Simulation summary

1. ZnSnCl6, two-dimensional crystal, in the ZnGeCl6 lattice: DFT (PBEsol) IP 7.74 eV
2. ordered Ge0.5Si0.5O2 (Fmmm, No. 69), at 6 GPa: DFT (PBE) (remark: doubtful) lattice parameter a 5.436 Å, mean NN distance 1.644 Å
3. ordered AgGa0.5Al0.5O2 (C2/m, No. 12), at 10 GPa: HSE06@PBE theoretical minimum direct energy gap 3.051 eV
4. WCr2B3 (Cmcm): DFT (PBEsol) electronic DOS in a window of about ±0.4 eV centered on the Fermi energy 0.644 states/eV per atom, total-energy difference E − E(ordered Amm2) -3.854 meV atom⁻¹
5. rock-salt InN (Fm-3m), started as Pmmn: PBE+D3 electronic DOS in a window of about ±0.4 eV centered on the Fermi energy 0.043 states/eV per atom
6. CdZn5S5Se (P3m1, No. 156): MACE-MPA-0 (machine-learned potential) (remark: without LO-TO splitting) maximum zone-center phonon frequency (no LO-TO splitting) 313 1/cm
7. SrB2SnO6 (R-3), on the lattice of CaB2SnO6: optB88-vdW theoretical band gap 4.05 eV
8. GaAl7N8 (Pmm2), +1.5% uniaxial strain along [001]: r²SCAN+D4 theoretical band gap 3.70 eV
9. scandium aluminate (R3, No. 146): DFT (PBE) average volume per atom 10.6 A^3/atom; vs measured: ScAlO3 (Pnma): volume = 9.30 Å³/atom (283 K, diffraction)
10. CaHfTa2O8 (P2, No. 3), -1.6% axial strain in the [001] direction: PET-OMAD-S (machine-learned potential) average volume per atom 12.2 A^3/atom
11. BaSnO2 (Pma2, No. 28), in the PbSnO2 lattice: HSE06@PBE theoretical band gap 2.90 eV
12. Sr2Hg4CdSn (R-3m, No. 166): DFT (PBE) average volume per atom 28.0 A^3/atom
13. ordered Hf0.5Ti0.5N (P4/mmm, No. 123), biaxially strained by -1% in the (100) plane: DFT (PBEsol) average volume per atom 10.3 A^3/atom
14. cadmium diphosphide (I4_122, No. 98): r2SCAN meta-GGA orientationally averaged effective hole mass (harmonic average) 0.540 mₑ
15. Mn2CoSn (F-43m, No. 216): DFT (PBE) electronic DOS in a window of about ±0.2 eV centered on the Fermi energy 1.335 states/eV per atom, ⟨v_F⟩ 2.091 10⁵ m/s, spin polarisation in the vicinity of the Fermi level -57.89 %, maximum site-projected spin moment 3.139 μB
16. ordered Sc0.5In0.5N (R-3m, No. 166), at 4 GPa: PBE0 theoretical minimum direct energy gap 4.638 eV